When TiTaAl2 in P4/mmm is calculated with DFT-PBE, the atomic volume is 16.6 Å³ per atom. When HgSb4 in P21/c is calculated with DFT-PBE, the atomic volume is 34.5 Å³ per atom. We ran rSCAN on CaF2 in Fm-3m and found that its atomic volume is 13.2 Å³ per atom. In the lab, CaF2 (Fm-3m) shows a volume of 13.59 Å³/atom (diffraction). When Pb2GeSiO8 in Cmm2 is calculated with PET-MAD-S 1.6 (machine-learned potential), the atomic volume is 11.1 Å³ per atom.